{"compound": "LiReO4", "space_group": "P-1, #2", "method": "r2SCAN", "bulk modulus K [GPa]": 29}
{"compound": "Cs2NiTe3", "space_group": "P2_1/m, #11", "method": "r²SCAN+rVV10", "calculated density [g/cm³]": 5.08, "energy relative to the most stable decomposition products [meV atom⁻¹]": 26, "atomization energy per atom [eV atom⁻¹]": 3.11}
{"compound": "LiAc2NbO6", "space_group": "P21/c", "method": "r2SCAN", "net magnetic moment μ [μB/atom]": 0.0}
{"compound": "Ir5HgSn6", "space_group": "P-3m1, #164", "method": "r2SCAN", "weighted surface energy γ̄ (Wulff shape) [J m⁻²]": 0.82, "relative area of the most exposed facet family in the Wulff construction [%]": 49, "flatness of the equilibrium crystal shape": 1.63, "equilibrium crystal shape (ECS) elongation": 1, "Wulff shape sphericity Ψ": 0.83, "energy of formation for a particle 5 nanometres in size [eV atom⁻¹]": -0.022}
{"compound": "Hg2Ni2O7", "space_group": "Fd-3m, #227", "method": "r2SCAN", "maximum local magnetic moment [μB]": 0.38, "J_s [T]": 0.20, "absolute DOS spin polarization at E_F [%]": 97, "E(lowest non-FM order) − E(FM) [meV per magnetic atom]": 15}
{"compound": "brannerite-type MgV2O6", "space_group": "C2/m", "method": "r²SCAN+U+rVV10", "calculated energy gap [eV]": 2.9}
{"compound": "Li2La5Y3Si6O24(O2)", "space_group": "P3, #143", "method": "r2SCAN", "shear modulus G [GPa]": 41, "E [GPa]": 109}
{"compound": "ZrTiZn4", "space_group": "F-43m, #216", "method": "r2SCAN", "calculated density [g/cm³]": 7.07, "energy relative to the most stable decomposition products [meV atom⁻¹]": -5, "atomization energy per atom [eV atom⁻¹]": 3.05, "density of states at the Fermi level [per eV per atom]": 0.37}
{"compound": "GeS", "space_group": "P-3c1, #165", "experiment": "GeS (Pnma): volume 20.48 Å³/atom (diffraction)", "method": "optB86b-vdW", "cell volume per atom [Å³ per atom]": 22}
{"compound": "Li6CaTe4", "space_group": "P4_2/nmc, #137", "method": "HSE06", "calculated energy gap [eV]": 3.4}
{"compound": "Cd15Zn16AlPTe31", "space_group": "P1, #1", "method": "HSEsol", "calculated density [g/cm³]": 5.75, "energy relative to the most stable decomposition products [meV atom⁻¹]": 28}
{"compound": "TiPtGa", "space_group": "P6_3/mmc, #194", "system": "(0001)-oriented surface", "method": "BEEF-vdW, on RPBE's structures", "adsorption energy ΔE_C calculated with the BEEF-vdW functional [eV]": 2.36}
{"compound": "HgMn3O7", "space_group": "P-1, #2", "system": "(001)-oriented surface", "method": "the study of adsorption in HSE06 (starting from r²SCAN's structures)", "HSE06 adsorption energy of H2O [eV]": -0.87, "HSE06 adsorption energy of NH3 [eV]": -1.37, "adsorption energy of H2O relative to that of NH3 at the HSE06 level [eV]": 0.50}
{"compound": "Co6Ir2Ga7Al2", "space_group": "P-3m1, #164", "method": "PBEsol", "bulk modulus K [GPa]": 192}
{"compound": "Rh2CuTe", "space_group": "Fm-3m, #225", "method": "r²SCAN+rVV10", "remark": "the magnetic order is undecided", "net magnetic moment μ [μB/atom]": 0.2}
{"compound": "BaCa2Te3", "space_group": "P-3m1, #164", "method": "HSE06", "calculated energy gap [eV]": 2.0}